First-principles data

| formula | space group | case | theory | remark | result | measured |
|---|---|---|---|---|---|---|
| Ag7In3 | P3m1 | -0.75% biaxial strain in the (0001) plane | PBE+D3(BJ) | - | lattice strain Δd/d0 of the (0001) planes 0.650 % | - |
| CuFe5Se6 | P-3m1, no. 164 | -3% uniaxial strain parallel to [11-20] | DFT-PBE | - | density of electronic states g(E) within roughly 0.4 eV on either side of the Fermi level 0.974 states/eV per atom; spin polarisation in the vicinity of the Fermi level -37.96 %; maximum local spin moment 2.338 Bohr magnetons | - |
| Hf3V2 | P3m1 | - | DFT (LDA) | - | magnetic moment per atom 0.1 μB/atom | - |
| NbS3TeW | P3m1, no. 156 | biaxial ε∥ = -1.6%, (0001) plane | PBE+D3(BJ) | - | average volume per atom 19 Å³/atom | - |
| O4TaTi | P-4m2, no. 115 | - | DFT-PBE | - | mass per unit volume 7.698 g/cm³; mean nearest-neighbour distance 1.982 angstrom; lattice parameter a 3.493 angstrom; c-axis lattice parameter 5.178 angstrom; mean bond length between the Ti site and its 4 nearest neighbours 1.996 angstrom | - |
| TeSMoO9 | Amm2 | - | DFT-PBE | doubtful: the gap is so narrow that the bands may be inverted | electron effective mass 0.88 mₑ | - |
| MoReSe4 | - | 2D sheet | DFT-PBEsol | - | vacuum work function 4.3 eV | - |
| Al4MoTi | Amm2, no. 38 | biaxial ε∥ = +1%, (010) plane | DFT-PBEsol | - | density of electronic states g(E) within roughly 0.2 eV on either side of the Fermi level 0.648 states/eV per atom; E_strained − E_unstrained 1.708 meV per atom; avg. in-plane stress (+ = tension) 1.883 GPa | - |
| S7SeSn3Ti | - | 2D sheet | PET-OMat-S (machine-learned potential) | - | mean in-plane stiffness (2D Young's modulus) 57.41 N/m | - |
| BiCdClS2 | Pnma, no. 62 | - | DFT-PBEsol | - | average volume per atom 23 Å³/atom | volume 23.76 Å³/atom (293 K, diffraction) |
| In4As3P | P-43m | - | DFT-PBE | - | average volume per atom 29 Å³/atom | - |
| Cs3Bi (caesium bismuthide) | Fm-3m, no. 225 | - | DFT (LDA) | - | calculated band gap 0.5 eV | band gap 0.55 eV (β) |
| Mg3S7SeZn5 | P3m1, no. 156 | biaxial ε∥ = +1%, (11-20) plane | DFT-PBEsol | - | lattice strain Δd/d0 of the (11-20) planes -0.879 % | - |
| Sr3Ru2O7 | I4/mmm | -0.75% uniaxial strain along [110] | DFT-PBE | - | average strain perpendicular to the loading direction 0.230 % | - |
| LiBiO3 (lithium bismuthate) | R-3, no. 148 | - | HSE06@PBE | - | calculated band gap 2.4 eV | LiBiO3 (Pccn): band gap 1.63 eV |
| ordered Sn0.25Ge0.75Se | Cmmm, no. 65 | - | SevenNet-0 (machine-learned potential) | - | bulk modulus B0 60 GPa | - |
| ordered Ga0.5Al0.5Sb | P-4m2, no. 115 | - | PW91 | - | calculated band gap 0.4 eV | - |
| ordered HgS0.75Se0.25 | P3m1, no. 156 | - | SevenNet-l3i5 (machine-learned potential) | - | elastic constant C44 11.25 GPa; isotropic Poisson ratio (VRH) 0.374; polycrystalline longitudinal sound velocity 2.972 km/s; aggregate shear-wave velocity VS 1.332 km/s; Debye temperature (elastic) 147.3 K | - |
| CuGe3Te4 | Cmmm | - | DFT-PBE | - | first-shell Ge bond distance (max.) 3.009 angstrom | - |
| CaO6PbTi2 | P4/mmm, no. 123 | - | DFT-PBE | - | average volume per atom 12 Å³/atom | - |
| W4SSe7 | Pm | -0.5% biaxial strain in the (001) plane | PET-OMAD-S+D3(BJ) (machine-learned potential) | - | average volume per atom 18 Å³/atom | - |
| CdMnTe2 | R3m, no. 160 | - | DFT-PBEsol | not the ground state; doubtful: it includes the strain energy of another functional's geometry | formation enthalpy -0.1 eV/atom | - |
| FeMnPtNi | Pmmm | +1% biaxial strain in the (001) plane | DFT-PBE | - | magnetic moment per atom 0.0 μB/atom | - |
| B3N4Sb | P-6m2, no. 187 | - | rev-vdW-DF2 | - | average volume per atom 11 Å³/atom | - |